{"compound": "C6H2B2Cl2Se4", "space_group": "P-1", "method": "HSE06+D3(BJ)", "theoretical band gap [eV]": 3.89}
{"compound": "C8H10", "space_group": "P2_1/c", "system": "at 1 gigapascals", "method": "HSE06+D3", "lattice constant a [Å]": 5.348, "lattice constant b [Å]": 14.10, "lattice constant c [Å]": 8.581, "density [g/cm³]": 1.218, "mean distance to the nearest neighbour [Å]": 1.103, "shortest distance from H to its first shell of neighbours [Å]": 1.080, "observed": "C8H10 (P21/c): a = 5.614, b = 14.97 Å (160 K, X-ray diffraction, on the paper's own axes)"}
{"compound": "La4AlSbSe2", "space_group": "P2/m", "method": "HISS", "theoretical band gap [eV]": 0.00}
{"compound": "SiP2O6F2", "space_group": "P-3", "method": "LDA", "remark": "doubtful", "hole mass (harmonic mean over directions) [m_e]": 2.551}
{"compound": "Sr2W3O8", "space_group": "C2/m", "method": "MS-PBEl", "density of states within about 0.4 eV of the Fermi level [states/eV per atom]": 0.134}
{"compound": "Hf3Ta2SbN6", "space_group": "P3m1", "method": "MACE-MPA-0 (machine-learned potential)", "remark": "without LO-TO splitting", "highest zone-center phonon [cm⁻¹]": 649}
{"compound": "PtTaS2Se2", "space_group": "C2/m", "method": "LDA", "density of states within about 0.2 eV of the Fermi level [states/eV per atom]": 0.565}
{"compound": "Cu2Bi2O2SSe", "space_group": "P4mm", "method": "r2SCAN+D3(BJ)", "lattice constant a [Å]": 3.877, "lattice constant c [Å]": 8.732, "density [g/cm³]": 8.704, "mean distance to the nearest neighbour [Å]": 2.350}
{"compound": "ordered YSc0.5Ga0.5N2", "space_group": "Pmmm", "method": "r2SCAN+rVV10", "hole mass (harmonic mean over directions) [m_e]": 0.362}
{"compound": "rutile MoO2", "space_group": "P4_2/mnm", "system": "(110) in-plane biaxial strain of +0.75%", "method": "r2SCAN", "density of states within about 0.2 eV of the Fermi level [states/eV per atom]": 0.203, "spin polarisation near the Fermi level [%]": 100, "largest spin moment on one atom [μB]": 1.396, "energy relative to the unstrained cell [meV/atom]": 2.455, "mean in-plane stress, positive in tension [GPa]": 4.542}
{"compound": "antifluorite Mg2Si", "system": "uniaxially strained by +2.4% along [111], zero transverse strain", "method": "PET-MAD-S 1.6 (machine-learned potential)", "remark": "without LO-TO splitting", "highest zone-center phonon [cm⁻¹]": 279, "observed": "unstrained Mg2Si (Fm-3m): highest zone-centre phonon 267 cm⁻¹ (at 300 K)"}
{"compound": "Tl2SnF6 (thallium tin fluoride)", "space_group": "Fm-3m", "method": "SevenNet-l3i5 (machine-learned potential)", "longitudinal speed of sound in a polycrystal [km/s]": 1.847, "transverse speed of sound in a polycrystal [km/s]": 0.874, "elastic Debye temperature [K]": 108.7}
{"compound": "Ag-Au-Pb compound AgAu2Pb", "space_group": "Cmc2_1", "system": "-2.25% (100) biaxial strain, out-of-plane dimension fixed", "method": "MACE-MPA-0 (machine-learned potential)", "energy relative to the unstrained cell [meV/atom]": 11.66, "mean in-plane stress, positive in tension [GPa]": -4.061}
{"compound": "MoP2 (molybdenum phosphide)", "space_group": "C2/m", "system": "-2.4% uniaxial deformation along [001]", "method": "r2SCAN", "longest distance from Mo to its first shell of neighbours [Å]": 3.192, "mean transverse strain [%]": 0.750}
{"compound": "ordered CsAl0.5In0.5C2O6", "space_group": "P-1", "method": "PBEsol", "formation energy [eV per atom]": -1.84}
{"compound": "GeCl3F3Si", "space_group": "C2/m", "system": "at 3 gigapascals", "method": "r2SCAN+D3(BJ)", "electron effective mass [electron masses]": 0.75}
{"compound": "MnCl2 (manganese chloride)", "space_group": "Cmc2_1", "method": "LDA", "largest spin moment on one atom [μB]": 4.763}
{"compound": "AlBNP", "space_group": "C2/m", "method": "MN15-L", "electron effective mass [electron masses]": 0.54}
{"compound": "GaS (gallium sulfide)", "space_group": "R-3m", "method": "HSE06+D3", "electron effective mass [electron masses]": 0.52}
{"compound": "MgYPd5AsP", "space_group": "P4mm", "method": "r2SCAN-L", "density of states within about 0.2 eV of the Fermi level [states/eV per atom]": 0.248}
{"compound": "Al4N2AsSb", "space_group": "Pmm2", "system": "+2% biaxial strain in the (100) plane", "method": "PET-OMAD-S (machine-learned potential)", "remark": "doubtful: it relaxed to a cell whose proportions differ from the given one's by over 8%", "energy relative to the unstrained cell [meV/atom]": 5.261, "mean in-plane stress, positive in tension [GPa]": 2.433}
{"compound": "In5B2N5P2", "space_group": "R3m", "method": "r2SCAN-L", "density of states within about 0.4 eV of the Fermi level [states/eV per atom]": 0.204}
{"compound": "YTi2S4I", "space_group": "P4/mmm", "system": "(001) in-plane biaxial strain of -3%", "method": "r2SCAN", "strain normal to the (001) plane [%]": 4.091}
{"compound": "Zr6Ge2N", "space_group": "P-31m", "method": "HSE06", "volume [Å³ per atom]": 20.3}